Cu3CdS2Se2 (P3m1, #156) was studied in PET-OMAD-S (machine-learned potential), where its elastic constant C44 equals 11.12 GPa. Within PBE, CdAl13Co2 (Amm2, #38) is found to have a density of 3.755 g/cm³, a mean distance to the nearest neighbour of 2.574 Å, a lattice constant a of 8.954 Å, a lattice constant b of 5.356 Å, a lattice constant c of 10.71 Å and a mean distance from the Cd site to its 12 nearest neighbours of 2.933 Å. Ga2Cu2Pt (R3m, #160) was studied in PET-OMat-S (machine-learned potential), where its energy of formation equals -0.1 eV per atom. Tl2Ni3CrSe4 (P-4m2, #115) (uniaxial strain ε = +1% along [001]) was studied in SevenNet-0 (machine-learned potential) (remark: doubtful: it relaxed to a cell whose proportions differ from the given one's by over 8%), where its volume equals 21 Å³ per atom. wurtzite SiGe (P63mc) was studied in PET-OMAD-S (machine-learned potential), where its shear modulus (Hill average) equals 47.14 GPa, its Young's modulus (Hill average) equals 117.5 GPa and its energy relative to the R-3m structure equals 4.83 meV/atom. KLaHf2O6 (Amm2) was studied in HSE06, where its computed band gap equals 5.1 eV. Within PBE, NiMnSb (I-4m2) (remark: not the ground state) is found to have a density of states within about 0.4 eV of the Fermi level of 0.564 states/eV per atom and a largest spin moment on one atom of 3.746 μB. In the lab, NiMnSb (F-43m) shows an ordered moment of 3.85 μB (for Mn, XMCD sum rules). Within r²SCAN, C (Fd-3m, #227) (+4.5% [001] uniaxial strain, lateral dimensions fixed) is found to have a computed smallest direct gap of 5.312 eV. When unstrained C (diamond, Fd-3m) is measured, the smallest direct gap is 7.3 eV (Γ25'v to Γ15c).